crystal	symmetry	system	theory	remark	result	expt.
Zn4AlGaO7	P63/mmc	-3% biaxial strain in the (0001) plane	TASK	-	calculated minimum direct band gap 2.515 eV	-
orthorhombic BaSr2CaS4	Cmmm, #65	-	PBE0	-	calculated minimum direct band gap 3.991 eV	-
monoclinic SbGaS2Se	Cm, #8	-	HSE12	-	calculated minimum direct band gap 2.049 eV	-
GaB3N2P2	-	two-dimensional crystal, uniaxial strain εyy = +1%, y in-plane and ⊥ shortest lattice vector	LAK	-	calculated minimum direct band gap 2.442 eV	-
tetragonal MgCu2GeSe4	I-4, #82	-	HSE06	-	calculated minimum direct band gap 1.283 eV	-
C18H8N4O2	C2/m	at 1 GPa	DSH	-	calculated minimum direct band gap 3.488 eV	-
monoclinic C4H6S	C2/c, #15	-	rVV10	-	calculated minimum direct band gap 1.776 eV	-
orthorhombic Cd5ZnSTe5	Pmm2, #25	-	evGW0@r2SCAN	-	calculated minimum direct band gap 1.669 eV; optical transition energy (median) 5.410 eV	-
halite (NaCl)	-	-	HSE06@PBE	-	calculated minimum direct band gap 6.457 eV	band gap 8.5 eV (rock-salt, approximate)
chalcopyrite ZnSnP2	I-42d	+3% biaxial strain in the (110) plane, other dimensions held	HSE06	-	calculated minimum direct band gap 1.250 eV; strain energy per atom 21.07 meV/atom; average of the two in-plane principal stresses (tension taken as positive) 4.730 GPa	ZnSnP2 (chalcopyrite, I-42d): band gap 1.45 eV (300 K, direct, undoped)
3R β-CuCNS	-	under uniaxial strain of -1.6% in the [11-20] direction	HSE06	-	calculated minimum direct band gap 3.689 eV; hole eff. mass (directional harmonic avg.) 0.689 m_e; strain energy per atom 0.413 meV/atom; uniaxial stress (tension positive) -0.524 GPa	CuCNS (rhombohedral beta-CuCNS, R3m): smallest direct gap 3.84 eV (film, UV-vis absorption)
cubic Xe	Fm-3m, #225	-	HSE06+D3	-	calculated minimum direct band gap 7.383 eV; hole eff. mass (directional harmonic avg.) 1.995 m_e; shear modulus (VRH average) 0.89 GPa; VRH-averaged elastic modulus E 2.28 GPa; elastic stiffness coefficient c11 2.35 GPa; elastic stiffness coefficient c12 1.38 GPa	Xe (solid, Fm-3m): band gap 9.28 eV (exciton absorption spectrum)
hexagonal MgZrTe2	P63/mmc, #194	at p = 1 GPa	HSE06	-	calculated minimum direct band gap 0.703 eV; hole eff. mass (directional harmonic avg.) 0.634 m_e	-
trigonal YSc4AlN6	P3m1, #156	-	TPSSh	-	calculated minimum direct band gap 1.853 eV	-
monoclinic MgHgZn2Se2S2	Cm, #8	-	TASK	-	calculated minimum direct band gap 2.237 eV	-
NaBaTiBiO6	F-43m	-0.5% biaxial strain in the (001) plane	HSE06	doubtful: two programs disagree under PBEsol	calculated minimum direct band gap 2.431 eV	-
trigonal BaLaO6I	P312, #149	-	MN12-SX	-	calculated minimum direct band gap 3.688 eV	-
K2TlPO4	Imm2	-	HSE06	-	calculated minimum direct band gap 5.059 eV; optical transition energy (median) 11.20 eV	-
monoclinic ordered HfS0.8Se1.2	C2/m, #12	-	HSE06+D3(BJ)	-	calculated minimum direct band gap 1.472 eV	-
rhombohedral CTe2	R-3c, #167	at p = 1 GPa	LC-ωPBE	-	calculated minimum direct band gap 5.822 eV	-
orthorhombic Sr2GeO4	Fddd, #70	under uniaxial strain of +0.8% in the [100] direction	PBEsol	-	calculated minimum direct band gap 3.561 eV	-
triclinic C23H12F3NO6Se4	P-1, #2	-	DSH	-	calculated minimum direct band gap 2.939 eV	-
Cs4Ca4AsPSb2	Aem2	at 3 GPa	HSE06	-	calculated minimum direct band gap 2.474 eV	-
YSb2O4Cl	P4/mmm	-	revPBE0	-	calculated minimum direct band gap 3.084 eV	-